r2SCAN predicts that HfLuB4 (Pmmm, #47) (cell parameters taken from HfZrB4) has a calculated electronic band gap of 0.00 eV.

HSE06 predicts that Ga2AlPAs2 (P3m1, #156) ((0001) in-plane biaxial strain of +1.5%) has a calculated electronic band gap of 1.83 eV.

HSE06 gives TaCr2Mn (F-43m, #216) ((111) biaxial strain, ε∥ = +2.4%, ε⊥ = 0) a calculated electronic band gap of 0.00 eV.

HSE06 predicts that SrSnO3 (R-3) has a calculated electronic band gap of 4.52 eV. When SrSnO3 (Pnma) is measured, the band gap is 4.16 eV.

HSE06 gives BaMgZrSe4 (P4/nbm, #125) ((001) in-plane biaxial strain of +1.6%) a calculated electronic band gap of 3.38 eV.

EV93 predicts that Ga3BP4 (R3m, #160) has a calculated electronic band gap of 0.90 eV.

DD-r²SCANH predicts that K2MnCl4Br2 (I4/mmm, #139) ((001) in-plane biaxial strain of -1.2%) has a calculated electronic band gap of 2.06 eV.

HSE06 predicts that Mg5SSe4 (I4/mmm) has a calculated electronic band gap of 2.84 eV.

HSE06 predicts that Mg3Zn3Se5Te (P3m1, #156) has a calculated electronic band gap of 1.73 eV.

B3PW91 predicts that MgHg4STe4 (I-4m2, #119) ((001) biaxial strain, ε∥ = +1.5%, ε⊥ = 0) has a calculated electronic band gap of 0.56 eV.

TM predicts that Zr2AuAg (P4mm, #99) has a calculated electronic band gap of 0.00 eV.

DD-PBE0 predicts that orthorhombic lanthanum gallate (Pnma, #62) (applied [100]–[010] shear of +3.6%) has a calculated electronic band gap of 5.81 eV. As measured, unstrained LaGaO3 (Pnma) has a band gap of 4.4 eV.

r²SCANh gives Hg2Mg2Se3Te (P-4m2) a calculated electronic band gap of 1.08 eV.

LC-ωPBE gives ScTl2InCl6 (R3) (+1.5% uniaxial strain along [1-100]) a calculated electronic band gap of 8.49 eV.

GFN1-xTB (tight binding) predicts that Mo3TeS2Se3 (Cm, #8) (remark: doubtful: it relaxed to a cell whose proportions differ from the given one's by over 8%) has a calculated electronic band gap of 1.06 eV.

MS2 predicts that Cu2CdGeSe2Te2 (Fmm2, #42) has a calculated electronic band gap of 0.00 eV.